First-principles data

Formula  Space group  System  Functional  Remark  Result  observed
Cd2HgS4Zn  P3m1  biaxially strained by -0.8% in the (0001) plane  DFT-PBE  -  mean atomic volume 24.5 Å³ per atom  -
O4ScTa  C2/c  -  LAK  doubtful: it includes the strain energy of another functional's geometry  formation energy per atom -3.52 eV/atom  -
TaWC2  P4/mmm  -1.5% biaxial strain in the (001) plane  RPBE  -  density of states within about 0.2 eV of the Fermi energy 0.387 states/eV per atom; ⟨v_F⟩ 8.508 10⁵ m/s  -
CGeTi2 MAX phase  -  under uniaxial strain of +2% in the [0001] direction  DFT-r2SCAN  -  strain energy per atom 4.179 meV atom⁻¹; uniaxial stress (+ tensile, − compressive) 5.078 GPa  -
In2TeSe  R3m  -  PET-OMat-S+D3(BJ) (machine-learned potential)  without LO-TO splitting  ω_max(Γ) 208 cm-1  -
FeCoB  Ima2  +1.5% biaxial strain in the (001) plane  DFT (LDA)  -  distance from cobalt to the furthest atom in its first coordination sphere 2.660 angstrom; relative change in the (001) interplanar spacing -1.286 %  -
WMoCo5Ir  Amm2  -  DFT-r2SCAN  -  ρ 13.20 g/cm³; average nearest-neighbor distance 2.512 angstrom; cell length a 4.173 angstrom; b-axis length 5.193 angstrom; lattice constant c 8.898 angstrom; average of the 12 shortest interatomic distances from the Co site 2.569 angstrom  -
F4MnNi  Cmmm  biaxially strained by -1% in the (001) plane  DFT-PBEsol  -  distance from nickel to the furthest atom in its first coordination sphere 2.035 angstrom; relative change in the (001) interplanar spacing 0.986 %  -
Ag5Au4Sn3  P3m1  -  DFT-r2SCAN  -  density of states within about 0.4 eV of the Fermi energy 0.234 states/eV per atom  -
AlN3Ti4  P6_3/mmc  biaxially strained by -2% in the (0001) plane  DFT-PBEsol  -  mean atomic volume 10.7 Å³ per atom  unstrained AlN3Ti4 (P63/mmc): volume = 11.33 Å³/atom (diffraction)
CrMoP4Ta2  Pm  -  DFT-r2SCAN  doubtful: it includes the strain energy of another functional's geometry  formation energy per atom -0.65 eV/atom  -
MnTe  P63/mmc  -  SCAN  not the ground state; doubtful: it relaxed to a cell whose proportions differ from the given one's by over 8%  total magnetic moment per atom 2.47 μ_B/atom  -
Cd2SSe  Cm  -  RPBE  -  electron effective mass 0.10 m₀  -
AlB3N4  Imm2  -  DFT (LDA)  -  formation energy per atom -1.14 eV/atom  -
Cd2CuGaS4  I-42m  -  DFT-PBE  -  electron effective mass 0.10 m₀  -
C3Hf4N3Ti2  Pm  [001]–[010] shear strain: +2.25%  DFT-PBEsol  -  density of states within about 0.4 eV of the Fermi energy 0.270 states/eV per atom; strain energy per atom 3.565 meV atom⁻¹; shearing stress 4.556 GPa  -
rocksalt AsIn  Fm-3m  -  DFT-r2SCAN  -  density of states within about 0.2 eV of the Fermi energy 0.542 states/eV per atom; ⟨v_F⟩ 7.884 10⁵ m/s; Voigt–Reuss–Hill shear modulus 32.48 GPa; Young's modulus E in the Hill approximation 84.71 GPa; stiffness matrix element C11 145.0 GPa; stiffness matrix element C12 35.55 GPa  AsIn (F-43m): Young's modulus = 74 GPa; AsIn (zincblende, F-43m): shear modulus = 31.4 GPa (isotropic polycrystal average)
CO4Si  Cmmm  -  DFT (LDA)  -  mean atomic volume 7.0 Å³ per atom  -
fcc Rh  -  -  GFN1-xTB (tight binding)  -  mean atomic volume 14.2 Å³ per atom  volume = 13.75 Å³/atom (diffraction)
alpha-O3W  P4/ncc  biaxially strained by +1.2% in the (001) plane  WC  -  directionally averaged hole effective mass (harmonic mean) 2.518 m₀  -
C2HfMoN2Zr2  Cm  biaxially strained by +2.25% in the (001) plane  DFT-r2SCAN  -  distance from carbon to the furthest atom in its first coordination sphere 2.522 angstrom; relative change in the (001) interplanar spacing -1.697 %  -
AuMn2NiSb2  R3m  under 8 GPa pressure  LAK  -  total magnetic moment per atom 1.50 μ_B/atom  -
O6Pb2TiZr  P4mm  biaxially strained by +2.4% in the (001) plane  DFT-PBE  -  computed E_g 1.81 eV  -
Co11Ru  Pmm2  biaxially strained by -2% in the (001) plane  DFT-r2SCAN  -  density of states within about 0.4 eV of the Fermi energy 0.864 states/eV per atom; spin polarization around the Fermi energy -59.39 %; maximum spin magnetic moment on a single atom 1.944 μB  -